DFT results

Within MS2, 2H-molybdenum ditelluride [No. 194] (uniaxial strain ∥ [11-20]: +2%) is found to have a calculated minimum direct band gap of 0.942 eV. Measurements on unstrained MoTe2 (P63/mmc) find a smallest direct gap of 1.03 eV (room-temperature photoluminescence).
ordered In1.5Al0.5O3 [No. 8] (at a pressure of 4 GPa) was studied in LDA, where its calculated minimum direct band gap equals 1.530 eV.
A sheet of MoO2 (+4% biaxial strain in its plane) was studied in HSE06, where its calculated minimum direct band gap equals 2.440 eV.
kesterite Ag2ZnGeS4 [I-4] was studied in PBE0@PBE, where its calculated minimum direct band gap equals 2.716 eV. Experiment gives Ag2ZnGeS4 (tetragonal, I-42m) a band gap of 2.5 eV.
Within GW (G0W0 from PBE), tetragonal BTO [No. 99] is found to have a calculated minimum direct band gap of 3.735 eV. In experiments on it, the smallest direct gap is 3.05 eV (tetragonal, single crystal, 298 K, from k^2 extrapolation, optical absorption edge).
GeHfO3 [No. 221] (at a pressure of 3 GPa) was studied in PBE0@PBE, where its calculated minimum direct band gap equals 3.714 eV.
BaSr2P2O8 [No. 166] was studied in HSE06@PBE, where its calculated minimum direct band gap equals 7.225 eV.
ordered PbS0.5Se0.5 [No. 166] was studied in GLLB-SC, where its calculated minimum direct band gap equals 1.164 eV. In the lab, PbS0.5Se0.5 (alloy, Fm-3m) shows a band gap of 0.33 eV (300 K).